{"formula": "Si(CN2)2", "sg": "Pn-3m", "xc": "DFT (r2SCAN)", "volume [Å3/atom]": 21}
{"formula": "Tl2AgI3", "sg": "R-3", "xc": "r²SCAN+rVV10", "volume [Å3/atom]": 34, "measured": "volume 34.87 Å³/atom (diffraction)"}
{"formula": "Mg3BeS4", "sg": "P-43m", "xc": "hybrid DFT (HSE06)", "volume [Å3/atom]": 20}
{"formula": "RhGeO4", "sg": "I41md", "xc": "DFT (r2SCAN)", "volume [Å3/atom]": 10}
{"formula": "CoNiPd2Sn4", "sg": "P2/m", "xc": "DFT (r2SCAN)", "volume [Å3/atom]": 19}
{"formula": "Cd2B2O5", "sg": "C2", "xc": "DFT (r2SCAN)", "volume [Å3/atom]": 12, "measured": "Cd2B2O5 (P1): volume 11.68 Å³/atom (diffraction)"}
{"formula": "Fe2WO6", "sg": "I4122", "xc": "DFT-PBE", "volume [Å3/atom]": 40, "measured": "Fe2WO6 (Pbcn): volume 10.59 Å³/atom (diffraction)"}
{"formula": "Na2LiAlAs2", "sg": "Ibam", "xc": "r²SCAN+rVV10", "volume [Å3/atom]": 20}
{"formula": "LiV2O4", "sg": "C2/m", "xc": "DFT (r2SCAN)", "volume [Å3/atom]": 10, "measured": "LiV2O4 (Fd-3m): volume 10.00 Å³/atom (295 K, diffraction)"}
{"formula": "RbCaH3", "sg": "Pm-3m", "xc": "DFT-PBE", "volume [Å3/atom]": 19, "measured": "volume 18.80 Å³/atom (diffraction)"}
{"formula": "NaWN2", "sg": "I-42d", "case": "no spin", "xc": "DFT (r2SCAN)", "volume [Å3/atom]": 15}
{"formula": "KCrF3", "sg": "P3121", "xc": "r²SCAN+U", "volume [Å3/atom]": 15, "measured": "KCrF3 (I4/mcm): volume 14.69 Å³/atom (diffraction)"}
{"formula": "V5S4", "sg": "I4/m", "xc": "DFT (r2SCAN)", "volume [Å3/atom]": 14, "measured": "volume 14.47 Å³/atom (diffraction)"}
{"formula": "VOF", "sg": "Pna21", "xc": "r²SCAN+rVV10", "volume [Å3/atom]": 11}
{"formula": "BaBOF3", "sg": "P41212", "xc": "DFT (r2SCAN)", "volume [Å3/atom]": 13, "measured": "BaBOF3 (Pnma): volume 14.17 Å³/atom (diffraction)"}
{"formula": "Ba6Co5NbO17", "sg": "P-42m", "xc": "r²SCAN+U", "volume [Å3/atom]": 14}